First-principles data

2H-GaP by r2SCAN+D4 -> theoretical smallest direct gap 1.775 eV; vs expt.: GaP (wurtzite, P63mc): band gap 2.13 eV (nanostructure, 4 K)
Ge3Si3N8 (Cc), +1.5% biaxial strain in the (001) plane by HSE06@PBE -> theoretical smallest direct gap 4.266 eV
GeSiO4 (Cmmm), uniaxial [100] strain of +1.2% by GW (G0W0@PBE) -> theoretical smallest direct gap 4.971 eV
rhombohedral NbKO3 (R3m), uniaxial [11-20] strain of -2.4% by r2SCAN -> theoretical smallest direct gap 3.182 eV
2H-ZnS by GW (G0W0@PBE) -> theoretical smallest direct gap 3.439 eV; vs expt.: band gap 3.91 eV (2H, 2 K, gap at Gamma)
wurtzite MgTe, (10-10) biaxial strain, ε = -1.5% by GW (G0W0@PBEsol) -> theoretical smallest direct gap 3.496 eV; vs expt.: unstrained MgTe (β, wurtzite, P63mc): band gap 3.49 eV (direct)
AlGa2PAs2 (P3m1), (0001) biaxial strain, ε = -0.5% by PBE -> theoretical smallest direct gap 0.829 eV
CaTe (P63/mmc) by PBE -> theoretical smallest direct gap 2.475 eV
SrIn2SbP (P63mc), +1.5% uniaxial strain along [0001] by PBE0@PBE (remark: doubtful: the step to a band edge, which was taken from another method's bands, may not hold here) -> theoretical smallest direct gap 0.559 eV
ZrGe2S2O4 (P1) by HSE06@PBE -> theoretical smallest direct gap 3.784 eV
SnCdGe2O7 (C2), uniaxial [100] strain of -1% by r2SCAN -> theoretical smallest direct gap 2.729 eV
LuKSTe (R3m) by PBE -> theoretical smallest direct gap 2.103 eV
CdMg2Ge3O6 (Cm) by r2SCAN -> theoretical smallest direct gap 1.735 eV
CeTh2O6 (Immm), uniaxial ε_[001] = +1.6%, ε⊥ = 0 by r2SCANh -> theoretical smallest direct gap 2.974 eV
zinc blende ScN by GLLB-SC -> theoretical smallest direct gap 4.747 eV; vs expt.: ScN (rock-salt, Fm-3m): smallest direct gap 2.1 eV
A-type Y2O3 by HSE06 -> theoretical smallest direct gap 6.186 eV; vs expt.: Y2O3 (Ia-3): band gap 5.6 eV (approximate value)